At the DFT (r2SCAN) level, KMnTe2 (I-4m2) shows a net magnetization of 1.00 Bohr magnetons per atom.

At the DFT (r2SCAN) level, Zr4Nb2C5As (P63/mmc) shows an atomic volume of 13.5 A^3/atom.

According to r2SCAN+U, the (111) surface plane of red copper oxide (Cu2O) (Aem2, #39) (remark: may be polar) has a specific surface energy of 0.84 J/m^2.

According to r2SCAN+rVV10, CsRh4Ge3 (P4/mmm) has a surface energy for the energetically favored orientation and termination of 0.12 J/m^2 and an electron work function for the energetically most favorable surface orientation and termination of 2.17 eV.

At the r2SCAN+rVV10 level, the (205) surface plane of In2Sc2CuNa3S8 (P2/m, #10) shows a specific surface energy of 0.53 J/m^2.

At the DFT (r2SCAN) level, barium hexafluorostannate (BaSnF6) (R-3, #148) shows an EST (hole) of 1.67 eV and a single-particle level of the hole polaron measured from the VBM of 4.19 eV.

At the r2SCAN+rVV10 level, RhY3C4 (C2/m, #12) shows a net magnetization of 0.00 Bohr magnetons per atom.

According to DFT (r2SCAN), Zr8C6Sb5 (P2/m, #10) has a formation energy per atom of -0.76 eV per atom.

According to HSEsol, CuIn15Te8S16 (Cm) has a formation energy per atom of -0.51 eV per atom.

According to DFT (r2SCAN), Ga2GeAs2 (R3m, #160) has a ρ of 5.27 g cm⁻³, an energy relative to competing phases of 17 meV per atom and a cohesion energy of 3.41 eV per atom.

According to DFT (r2SCAN), Ir3Ba2O10 (C2/m, #12) has a formation energy per atom of -1.49 eV per atom.

According to DFT (r2SCAN), ZnGe2Se3 (Pmmn) has a ρ of 4.99 g cm⁻³, an energy relative to competing phases of 69 meV per atom and a cohesion energy of 3.17 eV per atom.

At the r2SCAN+rVV10 level, diindium sulfide (In2S) (R-3m, #166) shows a net magnetization of 0.00 Bohr magnetons per atom.

According to DFT (r2SCAN), GaTi6C5Sb (P2_1/m, #11) has a net magnetization of 0.00 Bohr magnetons per atom.

At the HSEsol level, Sc2Be4Zn3Mg3LiNaSe14 (Pm, #6) shows a formation energy per atom of -1.23 eV per atom.

At the r2SCAN+rVV10 level, Ta3Se7 (Pmmn, #59) shows a formation energy per atom of -0.82 eV per atom.

According to DFT (r2SCAN), Al2Pt2Si (P-3m1, #164) has an incompressibility of 166 GPa.

According to r2SCAN+rVV10, Sn3HgAg7GdTe4Se8 (P1, #1) has a formation energy per atom of -0.35 eV per atom.

According to DD-RSH-CAM with spin-orbit coupling, AgBiS2 (Fd-3m) has a calculated DD-RSH-CAM direct–fundamental gap difference Eg,dir − Eg of 0.76 eV.

According to r2SCAN+rVV10, GeBr2 (Fdd2) has an atomic volume of 30.6 A^3/atom. Experiment gives GeBr2 (P21/c) a volume of 30.49 Å³/atom (diffraction).

At the hybrid DFT (HSE06) level, Al2Ga3Sc4La6BO24 (I-4, #82) shows an atomic volume of 12.8 A^3/atom.

According to DFT (r2SCAN), W33C46 (P321, #150) has an atomic volume of 9.7 A^3/atom.

At the DFT (r2SCAN) level, the (010) surface plane of Au7Cu11Si2 (P1, #1) shows a specific surface energy of 1.23 J/m^2.

According to DFT (r2SCAN), RhGaSe3 (Pnma, #62) has an atomic volume of 24.2 A^3/atom.

According to r2SCAN+rVV10, Be2ZnMgTe4 (Pc, #7) has a formation energy per atom of -0.59 eV per atom.

According to DFT (r2SCAN), Al2TiO5 (C2/c) has a formation energy per atom of -3.26 eV per atom. In the lab, Al2TiO5 (Cmcm) shows a formation enthalpy of -2607 kJ/mol (298 K).

At the band alignment in G0W0 (on r2SCAN's bands) level, the (111) surface plane of AlGa3Sm4Sr4O16 (P4mm, #99) (remark: about 0.7 eV more on a face of like energy; a learned potential puts a cut that couldn't be used 0.23 J/m² lower; 4f levels left out) shows a G0W0 conduction band offset relative to CdTe for the most stable surface of 1.96 eV.

According to hybrid DFT (HSE06), AlGaLuGdO6 (P-1, #2) (remark: without LO-TO splitting) has a highest Γ-point phonon frequency of 709 cm⁻¹.

According to RPBE, the (112) surface plane of IrNiLaAs2 (P4/nmm, #129) has an energy of oxygen adsorption with the revised Perdew–Burke–Ernzerhof (RPBE) functional of 0.25 eV, a RPBE Ead(CO) of -1.39 eV and a RPBE ΔΔE_ads (O − CO) of 1.64 eV.

At the DFT (r2SCAN) level, Sc2HfWReOs3 (R3m) shows a ρ of 15.49 g cm⁻³, a cohesion energy of 7.21 eV per atom and a DOS at the Fermi level of 0.446 per eV per atom.

At the DFT (r2SCAN) level, BaGdB4C4 (P4/mbm) shows a ρ of 5.41 g cm⁻³, an energy relative to competing phases of -25 meV per atom, a cohesion energy of 6.58 eV per atom and a DOS at the Fermi level of 0.11 per eV per atom.

According to DFT (r2SCAN), interstitial H (H(i)) in In2Cu3 (P-3m1, #164) has an interstitial hydrogen binding energy of -0.51 eV, a change in cell volume induced by one extra hydrogen atom of 4.7 Å3 and a change in total magnetization of the cell upon insertion of one H atom of 0.00 Bohr magnetons.